First-principles data

high quartz (silicon(IV) oxide) (+4.5% strain along [1$\bar{1}$00], no Poisson relaxation) was studied in CHGNet 0.3.0 (machine-learned potential), where its elastic strain energy equals 16.35 meV atom⁻¹ and its uniaxial normal stress (compression negative) equals 8.246 GPa.
Within PBEsol, RuHfLaKO$_6$ in F$\bar{4}$3m, no. 216 is found to have a N(E) within ~0.2 eV of E$_F$ of 0.274 states/eV per atom, a spin polarization near the Fermi level of -71.50 % and a maximum site-projected spin moment of 1.357 μB.
BiCuSeCl$_2$ in Cmcm, no. 63 (+1.6% biaxial strain parallel to (001)) was studied in rev-vdW-DF2, where its elastic strain energy equals 1.193 meV atom⁻¹.
Within PBEsol, Sn$_2$AuPd$_3$ in P$\bar{3}$m1, no. 164 (uniaxial [1$\bar{1}$00] strain of +2%) is found to have a calculated band gap of 0.00 eV.
CaMg4Yb in P-6m2 was studied in PET-OMat-S (machine-learned potential), where its lowest Γ-point phonon frequency excluding acoustic modes (imaginary reported as negative) equals 56.51 cm⁻¹.
PbSiGe$_2$ in P$\bar{4}$m2, no. 115 (+1% biaxial strain parallel to (001)) was studied in r2SCAN, where its a-axis lattice constant equals 4.196 angstrom, its cell parameter along the c axis equals 5.967 angstrom, its ρ equals 6.015 g/cm³, its mean NN distance equals 2.524 angstrom, its smallest first-neighbour distance of germanium equals 2.469 angstrom and its maximum distance from Ge to its first-shell neighbors equals 2.689 angstrom.
CuPt-type In$_{0.5}$Ga$_{0.5}$P (+1.5% strain along [0001], no Poisson relaxation) was studied in HSE06@PBE, where its calculated band gap equals 1.36 eV. As measured, unstrained In0.5Ga0.5P (CuPt-ordered, R3m) has a band gap of 1.85 eV (298 K, ordered alloy, smallest gap observed).
Within MACE-MPA-0 (machine-learned potential), RuSnSr$_2$O$_6$ in I4/m, no. 87 is found to have a mean atomic volume of 13.2 Å3/atom.
Ag$_3$Li in I4/mmm, no. 139 (+1.5% biaxial strain parallel to (001)) was studied in PBE, where its mean atomic volume equals 17.3 Å3/atom.
NiHfSi$_2$ in Pmn2$_1$, no. 31 (+2.25% biaxial strain parallel to (001)) was studied in PBEsol, where its maximum distance from Ni to its first-shell neighbors equals 2.561 angstrom and its strain along the (001) plane normal equals -1.695 %.
ordered Sc$_{0.25}$Al$_{0.75}$N in Pm$\bar{3}$m, no. 221 was studied in PBE0, where its calculated band gap equals 4.17 eV.
Within PET-OMAD-S (machine-learned potential), Ga$_2$AlIn$_3$As$_6$ in P31m, no. 157 is found to have a Hill shear modulus of 29.35 GPa, a Young's modulus E in the Hill approximation of 75.57 GPa, a C11 of 99.57 GPa, a C12 of 44.26 GPa, a C13 of 31.23 GPa and a C33 of 121.1 GPa.
BiSbI in Cm, no. 8 was studied in PET-OMAD-S+D3(BJ) (machine-learned potential) (remark: without LO-TO splitting), where its maximum zone-center phonon frequency (no LO-TO splitting) equals 168 cm⁻¹.
Within PET-OMat-S (machine-learned potential), VHf$_4$Ta$_3$Si$_8$ in Pmm2, no. 25 is found to have a mean atomic volume of 16.7 Å3/atom.
IrRhO$_4$ in Cmmm, no. 65 (-2% biaxial strain parallel to (100)) was studied in PET-MAD-S 1.6 (machine-learned potential), where its elastic strain energy equals 17.12 meV atom⁻¹ and its ⟨σ$_∥$⟩ (tension positive) equals -13.64 GPa.
Within LDA, B$_6$N$_3$AsP$_2$ in P31m, no. 157 is found to have an a-axis lattice constant of 5.008 angstrom, a cell parameter along the c axis of 4.881 angstrom, a ρ of 3.819 g/cm³ and a mean NN distance of 1.689 angstrom.
Within rVV10, Sc$_2$SnTe$_4$ in R$\bar{3}$m, no. 166 (fixed GeSc$_2$Te$_4$ cell) (remark: doubtful: the gap is so narrow that the bands may be inverted) is found to have a hole effective mass (harmonic mean over directions) of 0.644 m_0.
carbon dioxide (CO$_2$) in Fd$\bar{3}$m, no. 227 was studied in PBE, where its mean atomic volume equals 10.8 Å3/atom. When CO2 (Pa-3) is measured, the volume is 14.82 Å³/atom (150 K, diffraction).
ScBN$_2$ in P$\bar{6}$m2, no. 187 was studied in LDA (remark: without LO-TO splitting), where its maximum zone-center phonon frequency (no LO-TO splitting) equals 947 cm⁻¹.
A 2D sheet of SnNbS$_4$ (in-plane uniaxial ε = +1.5%, ⊥ shortest lattice translation) was studied in r2SCAN, where its N(E) within ~0.2 eV of E$_F$ equals 0.429 states/eV per atom.
ordered In$_{0.2}$Ga$_{0.4}$Al$_{0.4}$P in R3m, no. 160 (-1.5% biaxial strain parallel to (11$\bar{2}$0)) was studied in PBEsol, where its hole effective mass (harmonic mean over directions) equals 0.308 m_0, its elastic strain energy equals 5.224 meV atom⁻¹ and its ⟨σ$_∥$⟩ (tension positive) equals -2.575 GPa.
Within PBE, NiCo$_3$Fe$_2$ in Cm, no. 8 (+0.75% biaxial strain parallel to (100)) is found to have a density of states at the Fermi level of 0.942 states/eV per atom, a spin polarization near the Fermi level of -67.69 %, a maximum site-projected spin moment of 2.644 μB, an elastic strain energy of 1.040 meV atom⁻¹ and a ⟨σ$_∥$⟩ (tension positive) of 2.298 GPa.
Within PBE, Ca$_3$Ag$_3$P$_2$Bi in P$\bar{6}$, no. 174 is found to have an E$_f$ of -0.66 eV/atom.
MnSeO4 in Cmcm was studied in BLYP (remark: not the ground state; doubtful: the gap is so narrow that the bands may be crossed or inverted), where its calculated band gap equals 0.06 eV.
ordered PbHf$_{0.5}$Ti$_{0.5}$O$_3$ in P4mm, no. 99 (+1% strain along [001], no Poisson relaxation) was studied in PBEsol, where its calculated band gap equals 2.40 eV.
ordered Cd$_{0.75}$Mg$_{0.25}$Se$_{0.75}$Te$_{0.25}$ in P3m1, no. 156 (uniaxial [11$\bar{2}$0] strain of +0.5%) was studied in PBEsol, where its mean atomic volume equals 29.4 Å3/atom.
Within PBE+D3, ordered GaSe$_{0.5}$S$_{0.5}$ in P6$_3$mc, no. 186 (uniaxial [1$\bar{1}$00] strain of -1%) is found to have a hole effective mass (harmonic mean over directions) of 0.321 m_0, an elastic strain energy of 0.692 meV atom⁻¹ and a uniaxial normal stress (compression negative) of -0.867 GPa.
WNbC in P3m1, no. 156 (uniaxial [11$\bar{2}$0] strain of -1%) was studied in PBEsol, where its calculated band gap equals 0.00 eV.
Within optB88-vdW, NiCo$_4$Fe in P3m1, no. 156 (-0.5% biaxial strain parallel to (0001)) is found to have a N(E) within ~0.2 eV of E$_F$ of 0.964 states/eV per atom, a spin polarization near the Fermi level of -57.75 %, a maximum site-projected spin moment of 2.315 μB, an elastic strain energy of 0.754 meV atom⁻¹ and a ⟨σ$_∥$⟩ (tension positive) of -2.134 GPa.
Within PBE, BaLaCo2O6 in P4/mmm (no spin) (remark: doubtful: it includes the strain energy of another functional's geometry) is found to have a relative energy (reference: run with ferromagnetic initial moments) of 287.6 meV per Co atom.
CrTi2HfN4 in P2/m (+1.6% biaxial strain in the (001) plane, other dimensions held) was studied in LDA, where its calculated band gap equals 0.00 eV.
Ge3C in P-6m2 was studied in PET-OMat-S (machine-learned potential), where its E$_f$ equals 0.56 eV/atom.